Simulation summary

Q: What does GFN1-xTB (tight binding) give for In3PAs2 in P6_3mc?
A: The elastic constant C44 is 13.19 GPa.

Task: estimate the DFT (PBEsol) result for Ta3Al2C3Si2 in R3m ((10-10) in-plane biaxial strain of -0.75%).
Answer: density of states within about 0.2 eV of the Fermi level 0.231 states/eV per atom, energy relative to the unstrained cell 2.105 meV/atom and mean in-plane stress, positive in tension -3.317 GPa

Q: What does DFT (PBEsol) give for Sc2GeSiO7 in Cm ((001) in-plane biaxial strain of +1.5%)?
A: The calculated band gap is 4.39 eV.

Q: What does DFT (PBEsol) give for TaNbCN in P3m1 ((10-10) in-plane biaxial strain of -2.4%)?
A: The volume is 13.2 Å³/atom.

Task: estimate the DFT (PBEsol) result for Be4TiV in F-43m ((110) in-plane biaxial strain of +2.4%) (remark: doubtful).
Answer: energy relative to the unstrained cell 10.38 meV/atom

Task: estimate the rev-vdW-DF2 result for ordered AlP0.5As0.5 in Cm (uniaxial strain ε = +0.5% along [100]) (remark: doubtful: it includes the strain energy of another functional's geometry).
Answer: energy relative to the unstrained cell -0.199 meV/atom

Q: What does PBE+D3(BJ) give for WMoS3Te in P-6m2?
A: The lattice constant a is 3.227 Å, the lattice constant c is 25.11 Å, the density is 7.385 g/cm³ and the mean distance to the nearest neighbour is 2.487 Å.

Q: What does HSE06@PBE give for Pb2MoO5 in C2/m (+2% uniaxial strain along [010])?
A: The calculated band gap is 4.05 eV.
Experiment gives unstrained Pb2MoO5 (C2/m) a band gap of 4.25 eV (single crystal, optical absorption edge).

Task: estimate the PW91 result for CuPt-ordered InP0.5As0.5 ((0001) in-plane biaxial strain of +1.5%).
Answer: energy relative to the unstrained cell 4.394 meV/atom and mean in-plane stress, positive in tension 1.607 GPa

Q: What does DFT (PBE) give for LaNi4B in P6/mmm?
A: The volume is 13.1 Å³/atom.
In the lab, LaNi4B (P6/mmm) shows a volume of 13.90 Å³/atom (diffraction).

Q: What does DFT-LDA give for Cd5Se4Te in I-4m2?
A: The elastic constant C13 is 56.74 GPa, the elastic constant C33 is 66.65 GPa, the elastic constant C44 is 18.93 GPa, the Poisson's ratio (Hill average) is 0.400, the longitudinal speed of sound in a polycrystal is 3.640 km/s and the transverse speed of sound in a polycrystal is 1.486 km/s.

Task: estimate the DFT (PBE) result for ZrSiC2 in P3m1 (P3m1 order with 25% unlike pairs).
Answer: energy relative to the P63mc order -38.83 meV/atom

Q: What does PBEsol+D3(BJ) give for Pb2In2O5 in Ima2?
A: The volume is 15.9 Å³/atom.

Task: estimate the r2SCAN meta-GGA result for AlB2-type hafnium diboride.
Answer: volume 9.9 Å³/atom
In experiments on it, the volume is 9.90 Å³/atom (diffraction).

Task: estimate the SCAN result for ordered Zr0.5Ti0.5Ge in Pmma ((001) in-plane biaxial strain of -1%).
Answer: density of states within about 0.4 eV of the Fermi level 0.439 states/eV per atom

Task: estimate the SevenNet-0 (machine-learned potential) result for Y3Sc2AlN6 in Cm.
Answer: volume 12.8 Å³/atom

Q: What does HSE06@PBE give for KBiHf2O6 in Amm2?
A: The calculated band gap is 5.20 eV.

Q: What does DFT (PBEsol) give for wurtzite CdSe in P63mc (+1% uniaxial strain along [0001])?
A: The lowest optical phonon at the zone centre (negative if imaginary) is 31.49 cm⁻¹.

Q: What does PET-MAD-S 1.6 (machine-learned potential) give for NbSiC2 in P3m1 (+2% biaxial strain in the (0001) plane)?
A: The volume is 12.6 Å³/atom.

Task: estimate the rev-vdW-DF2 result for Pb2CdCl6 in P3m1 (remark: doubtful).
Answer: hole mass (harmonic mean over directions) 1.451 m_e

Task: estimate the GFN1-xTB (tight binding) result for B4N3As in P3m1.
Answer: calculated band gap 0.29 eV

Task: estimate the MACE-MPA-0 (machine-learned potential) result for Sc6MgCdC2 in Fm-3m ((001) biaxial strain, ε_∥ = +3%, ε_⊥ = 0).
Answer: energy relative to the unstrained cell 20.03 meV/atom and mean in-plane stress, positive in tension 5.218 GPa

Task: estimate the HSE06 hybrid DFT result for TeMoO6 in P4/n (keeping the WMoO6 lattice).
Answer: calculated band gap 1.73 eV

Q: What does r2SCAN meta-GGA give for Cs6Cr2O7 in P21/c?
A: The net magnetic moment is 0.00 μB/atom.

Task: estimate the DFT (PBEsol) result for Pb2CGe in Cm.
Answer: lattice constant a 13.88 Å, lattice constant b 3.622 Å, lattice constant c 11.47 Å, density 8.732 g/cm³, mean distance to the nearest neighbour 2.421 Å and β of the conventional cell 98.92 °

Task: estimate the r2SCAN+rVV10 result for Fe2In in Cmmm (remark: not the ground state).
Answer: density of states within about 0.4 eV of the Fermi level 0.488 states/eV per atom and largest spin moment on one atom 2.644 μB

Task: estimate the PBE0 result for Al4PSbAs2 in I-4 ((001) biaxial strain, ε_∥ = +2.4%, ε_⊥ = 0).
Answer: calculated smallest direct gap 2.373 eV

Task: estimate the DFT (PBEsol) result for TiCo2Ta in P4/mmm (sheared by +1.2% between the [001] and [110] axes).
Answer: net magnetic moment 0.00 μB/atom

Q: What does r2SCAN meta-GGA give for Sr2TiFeO6 in Fm-3m (remark: doubtful: the run may have ended in a false, metastable or unconverged electronic or spin state)?
A: The volume is 11.4 Å³/atom.

Task: estimate the GLLB-SC result for Mg2GeO4 in Fd-3m (+2% biaxial strain in the (110) plane).
Answer: calculated band gap 5.66 eV
Experimentally, Mg2GeO4 (spinel, Fd-3m) has an optical gap of 5.1 eV (film, spectroscopic ellipsometry).

Task: estimate the DFT (PBE) result for alpha-Si3N4 in P31c.
Answer: volume 10.8 Å³/atom
In the lab, it shows a volume of 10.49 Å³/atom (diffraction).

Q: What does HSE06@PBE give for Sr2ZrSnO6 in P4/m?
A: The calculated smallest direct gap is 5.708 eV.